DFT results

We ran TPSS on TeCrO6 (space group Amm2) (on the lattice of WCrO6) and found that its density of states N(E) averaged over approximately E_F ± 0.2 eV is 0.173 states/eV per atom.

We ran PBEsol on AlLi (space group P4/mmm, No. 123) and found that its density of states N(E) averaged over approximately E_F ± 0.2 eV is 0.258 states/eV per atom and its average v_F is 10.93 10⁵ m/s.

Experiment gives Ni (Fm-3m) an ordered moment of 0.62 μB (for Ni, neutron scattering). When Ni is calculated with WC, the density of states N(E) averaged over approximately E_F ± 0.2 eV is 1.629 states/eV per atom, the average v_F is 2.896 10⁵ m/s, the spin polarisation of the electronic states near the Fermi level is -78.83 % and the largest local magnetic moment (spin contribution) is 0.636 Bohr magnetons.

When Ag3Ta (space group Pm-3m, No. 221) is calculated with WC, the density of states N(E) averaged over approximately E_F ± 0.2 eV is 1.859 states/eV per atom and the average v_F is 2.170 10⁵ m/s.

We ran PBEsol on ClIn2PPd3 (space group R3m, No. 160) (external pressure of 7.5 GPa) and found that its density of states N(E) averaged over approximately E_F ± 0.2 eV is 0.352 states/eV per atom.

We ran AM05 on ordered Ta0.5Nb0.5MoP2 (space group P3m1, No. 156) (+5.4% shear, axes [1-100] and [0001]) and found that its density of states N(E) averaged over approximately E_F ± 0.2 eV is 0.433 states/eV per atom, its E(ε) − E(0) is 26.81 meV atom⁻¹ and its tangential stress is 10.73 GPa.

We ran PBE on BiO3Ru (space group R3c, No. 161) and found that its density of states N(E) averaged over approximately E_F ± 0.2 eV is 0.622 states/eV per atom.

When BN2Sc (space group P-6m2, No. 187) (same cell size and shape as AlBN2) is calculated with rVV10, the density of states N(E) averaged over approximately E_F ± 0.2 eV is 0.444 states/eV per atom.

When an atomically thin sheet of MoReS4 (under an in-plane biaxial strain of +3%) is calculated with PBEsol, the density of states N(E) averaged over approximately E_F ± 0.2 eV is 0.574 states/eV per atom, the E(ε) − E(0) is 16.22 meV atom⁻¹ and the mean in-plane 2D stress (positive = tensile) is 2.442 N/m.

We ran r²SCAN on FeLaO6Ti2 (space group I-42m, No. 121) and found that its density of states N(E) averaged over approximately E_F ± 0.2 eV is 0.398 states/eV per atom, its spin polarisation of the electronic states near the Fermi level is -85.38 % and its largest local magnetic moment (spin contribution) is 3.491 Bohr magnetons.

We ran PW91 on AlLi2Rh (space group F-43m, No. 216) (same cell size and shape as Li2RhGa) and found that its density of states N(E) averaged over approximately E_F ± 0.2 eV is 0.337 states/eV per atom and its average v_F is 7.737 10⁵ m/s.

When GaLaPb (space group P63/mmc, No. 194) (same cell size and shape as LaCuPb) is calculated with rev-vdW-DF2, the density of states N(E) averaged over approximately E_F ± 0.2 eV is 0.311 states/eV per atom.

When Pb2GeSi5 (space group Cmm2) (+1.6% uniaxial strain along [001]) is calculated with PBEsol (remark: doubtful), the density of states N(E) averaged over approximately E_F ± 0.2 eV is 0.087 states/eV per atom.

When Al4HgMn2Ni (space group Pmmm, No. 47) is calculated with r²SCAN, the density of states N(E) averaged over approximately E_F ± 0.2 eV is 0.395 states/eV per atom, the spin polarisation of the electronic states near the Fermi level is -14.54 % and the largest local magnetic moment (spin contribution) is 3.138 Bohr magnetons.

We ran PBE on Ru and found that its density of states N(E) averaged over approximately E_F ± 0.2 eV is 0.772 states/eV per atom and its average v_F is 7.039 10⁵ m/s.

We ran r²SCAN on BInNSb (space group R3m, No. 160) and found that its density of states N(E) averaged over approximately E_F ± 0.2 eV is 0.110 states/eV per atom.

We ran LDA on In2NiO6Ti (space group P-6m2, No. 187) and found that its density of states N(E) averaged over approximately E_F ± 0.2 eV is 0.147 states/eV per atom.

We ran PBE on Co5NiRu (space group Cm, No. 8) (+2.4% strain applied along the [010] axis) and found that its density of states N(E) averaged over approximately E_F ± 0.2 eV is 1.429 states/eV per atom, its spin polarisation of the electronic states near the Fermi level is -41.14 %, its largest local magnetic moment (spin contribution) is 1.812 Bohr magnetons, its E(ε) − E(0) is 4.847 meV atom⁻¹ and its σ (uniaxial, tension positive) is 5.453 GPa.

We ran LDA on CNbSiSn (space group R3m, No. 160) and found that its density of states N(E) averaged over approximately E_F ± 0.2 eV is 0.685 states/eV per atom.

When Co3Ru (space group R-3m, No. 166) ((0001) in-plane biaxial strain of -3%) is calculated with optB88-vdW, the density of states N(E) averaged over approximately E_F ± 0.2 eV is 1.342 states/eV per atom, the average v_F is 3.183 10⁵ m/s, the spin polarisation of the electronic states near the Fermi level is -26.66 % and the largest local magnetic moment (spin contribution) is 1.507 Bohr magnetons.

When PtPdCo2Ge4 (space group Pm) is calculated with PBE, the density of states N(E) averaged over approximately E_F ± 0.2 eV is 0.335 states/eV per atom.

When NbO6Sr2Ti (space group P4/mmm, No. 123) is calculated with PBEsol, the density of states N(E) averaged over approximately E_F ± 0.2 eV is 0.188 states/eV per atom.

When CSi (space group P63/mmc, No. 194) is calculated with PBE, the density of states N(E) averaged over approximately E_F ± 0.2 eV is 0.123 states/eV per atom and the structural energy difference relative to the P63mc form is 785.2 meV atom⁻¹.

When HfMoSi (space group Ima2, No. 46) is calculated with WC, the density of states N(E) averaged over approximately E_F ± 0.2 eV is 0.562 states/eV per atom.